{"formula": "N2ScY", "sg": "P4/mmm, No. 123", "xc": "LAK", "volume per atom [Å³/atom]": 13.5}
{"formula": "Ir7Pt", "sg": "Cmmm, No. 65", "case": "ε_biax = -1.2% in the (010) plane", "xc": "vdW-DF-C09", "volume per atom [Å³/atom]": 14.1}
{"formula": "Zn6TeS2Se3", "sg": "C2", "xc": "DFT (PBEsol)", "volume per atom [Å³/atom]": 22.1}
{"formula": "NaCl-type zinc selenide", "xc": "SevenNet-l3i5 (machine-learned potential)", "volume per atom [Å³/atom]": 19.4, "measured": "ZnSe (F-43m): volume 22.76 Å³/atom (diffraction)"}
{"formula": "Cl6GeK2Sn", "sg": "Pm, No. 6", "xc": "DFT (PBEsol)", "volume per atom [Å³/atom]": 29.1}
{"formula": "MoS3SeW", "sg": "P3m1, No. 156", "xc": "GFN1-xTB (tight binding)", "remark": "doubtful: it relaxed to a cell whose proportions differ from the given one's by over 8%", "volume per atom [Å³/atom]": 17.7}
{"formula": "BaCsSb4", "sg": "Pm, No. 6", "xc": "revPBE+D3(BJ)", "volume per atom [Å³/atom]": 38.1}
{"formula": "Ho2HfV2Ga6", "sg": "Pmmn", "xc": "DFT (PBE)", "volume per atom [Å³/atom]": 18.4}
{"formula": "PdSn4", "sg": "Ccce, No. 68", "xc": "DFT (PBEsol)", "volume per atom [Å³/atom]": 23.5, "measured": "volume 23.55 Å³/atom (diffraction)"}
{"formula": "GaAl2", "sg": "I4/mmm", "case": "at 4 GPa", "xc": "PET-OMat-S (machine-learned potential)", "volume per atom [Å³/atom]": 16.1}
{"formula": "epsilon-zirconium dihydride", "case": "at p = 4 GPa", "xc": "DFT (PBEsol)", "volume per atom [Å³/atom]": 8.7, "measured": "ZrH2 (I4/mmm) at ambient pressure: volume 9.13 Å³/atom (diffraction)"}
{"formula": "AlLa2O6Sc", "sg": "R-3, No. 148", "xc": "DFT (PBEsol)", "volume per atom [Å³/atom]": 11.9}
{"formula": "ordered In0.75Al0.25N", "sg": "Cm, No. 8", "xc": "GFN1-xTB (tight binding)", "volume per atom [Å³/atom]": 16.1}
{"formula": "Co5IrTa2", "sg": "Amm2, No. 38", "case": "ε_biax = -2.4% in the (010) plane", "xc": "MACE-MPA-0 (machine-learned potential)", "volume per atom [Å³/atom]": 12.4}
{"formula": "Ta", "sg": "Im-3m", "xc": "DFT (PBEsol)", "volume per atom [Å³/atom]": 17.7, "measured": "volume 18.06 Å³/atom (diffraction)"}
{"formula": "tetragonal PbTiO3", "sg": "P4mm", "xc": "DFT (PBEsol)", "volume per atom [Å³/atom]": 12.6, "measured": "volume 12.66 Å³/atom (90 K, diffraction)"}
{"formula": "Pb4Sn3Te7", "sg": "C2/m, No. 12", "case": "uniaxially strained by +2% along [100]", "xc": "DFT (PBE)", "volume per atom [Å³/atom]": 34.9}
{"formula": "F6HgPb2", "sg": "I4/mmm, No. 139", "xc": "SevenNet-0 (machine-learned potential)", "volume per atom [Å³/atom]": 16.8}
{"formula": "ThHg2", "sg": "P63/mmc", "case": "-1.2% biaxial strain in the (10-10) plane", "xc": "MACE-MPA-0 (machine-learned potential)", "volume per atom [Å³/atom]": 25.4, "measured": "unstrained ThHg2 (P63/mmc): volume 24.96 Å³/atom (diffraction)"}
{"formula": "ScNaF4", "sg": "R-3m", "xc": "SevenNet-0 (machine-learned potential)", "volume per atom [Å³/atom]": 12.7, "measured": "ScNaF4 (P31): volume 12.50 Å³/atom (293 K, diffraction)"}
{"formula": "ordered In0.25Al0.75", "sg": "P6_3/mmc, No. 194", "xc": "DFT (PBE)", "volume per atom [Å³/atom]": 19.5}
{"formula": "CO8Si3", "sg": "P3, No. 143", "xc": "DFT (r2SCAN)", "volume per atom [Å³/atom]": 13.2}
{"formula": "CGeHfSn", "sg": "R3m, No. 160", "xc": "PET-OMAD-S (machine-learned potential)", "volume per atom [Å³/atom]": 19.6}
{"formula": "Hf2SnSiO8", "sg": "Cmm2", "xc": "DFT (r2SCAN)", "volume per atom [Å³/atom]": 11.1}